Simulation summary

CoNaS<sub>2</sub> in No. 2 was studied in r²SCAN, where its theoretical energy band gap equals 0.16 eV.
InAgS<sub>2</sub> in No. 166 was studied in r2SCANh, where its net spin moment equals 0.00 Bohr magnetons per atom.
Pt<sub>2</sub>LaSi in No. 62 was studied in r²SCAN, where its net spin moment equals 0.00 Bohr magnetons per atom.
NaSbO<sub>3</sub> in No. 227 was studied in GGA-PBE, where its E<sub>form</sub> equals -1.53 eV per atom.
Measurements on BaCa(CO3)2 (P21) find a volume of 13.45 Å³/atom (diffraction). BaCa(CO3)2 in R-3m was studied in HSE, where its average volume per atom equals 14.2 A^3/atom.
VNiKSe<sub>3</sub> in No. 63 was studied in r²SCAN (remark: the magnetic order is undecided), where its largest atom-resolved magnetic moment equals 1.77 μB, its saturation magnetization equals 0.03 T and its unsigned degree of spin polarisation at E<sub>F</sub> equals 32 %.
AgNdSb<sub>2</sub> in No. 129 was studied in r2SCAN+rVV10, where its volumetric mass density equals 8.07 g/cm3, its energy above the lowest-energy combination of other phases equals -68 meV per atom and its Fermi-level density of states equals 0.21 per eV per atom.
Within r2SCAN+rVV10, ZrMg<sub>2</sub>Br<sub>6</sub> in No. 11 is found to have a theoretical energy band gap of 0.50 eV.